{"formula": "intermetallic ZrRhBe2", "sg": "Fm-3m, #225", "xc": "r²SCAN", "heat of formation [eV/atom]": -0.44}
{"formula": "rubidium mercury palladium chloride (Rb2Hg2PdCl8)", "sg": "C2/m, #12", "xc": "r²SCAN+rVV10", "heat of formation [eV/atom]": -1.32}
{"formula": "BiTeCl", "sg": "Pnma", "xc": "r²SCAN+rVV10", "heat of formation [eV/atom]": -0.64, "lab value": "BiTeCl (P63mc): formation enthalpy = -165.2 kJ/mol, or -0.5709 eV/atom (298 K, from decomposition vapour pressure data)"}
{"formula": "titanium sulfide (TiS3)", "sg": "P2_1/m, #11", "xc": "r²SCAN+rVV10", "heat of formation [eV/atom]": -1.16}
{"formula": "yttrium nickel fluoride (YNiF7)", "sg": "P312, #149", "xc": "r²SCAN+U", "heat of formation [eV/atom]": -2.77}
{"formula": "strontium magnesium arsenide (SrMg2As2)", "sg": "P-3m1, #164", "xc": "r²SCAN+rVV10", "heat of formation [eV/atom]": -1.16}
{"formula": "ScSn2SbO8", "sg": "P2, #3", "xc": "r²SCAN", "heat of formation [eV/atom]": -2.19}
{"formula": "NaMg4(AsO4)3", "sg": "I-42d", "xc": "r²SCAN", "heat of formation [eV/atom]": -2.22}